Calculated properties

orthorhombic lanthanum tantalate, -3% (100) biaxial strain / DFT (PBEsol) / atomic volume: 13 Å3/atom [expt.: unstrained LaTaO4 (Cmc21): volume 13.70 Å³/atom (diffraction)]
TaTe2H (R3m) / rVV10 / lowest optical-branch frequency at the BZ center (negative for an imaginary mode): 103.8 cm^-1
LaSeO$_3$H (#11) / r2SCAN meta-GGA / atomic volume: 19 Å3/atom
Mo$_4$InB$_2$P (#187) / r2SCAN meta-GGA / 300 K lattice-scattering resistivity in the basal plane: 23.01 μΩ·cm / phonon-limited resistivity along the c axis at room temperature: 100.0 μΩ·cm / total EPC strength λ: 0.621 / average distance an electron travels between collisions at room temperature: 4.444 nm
Ca$_2$PdPtGa$_4$Sn$_2$ (#38) / r2SCAN meta-GGA / formation enthalpy: -0.6 eV per atom
TlSbF$_6$ (thallium hexafluoroantimonate) (#148) / r2SCAN+SOC / atomic volume: 16 Å3/atom
GaAl$_2$P$_3$ (#21) / DFT-LDA / atomic volume: 20 Å3/atom
MgAl$_2$GeN$_4$ (#121) / PET-MAD-S 1.6 (machine-learned potential) / incompressibility: 183 GPa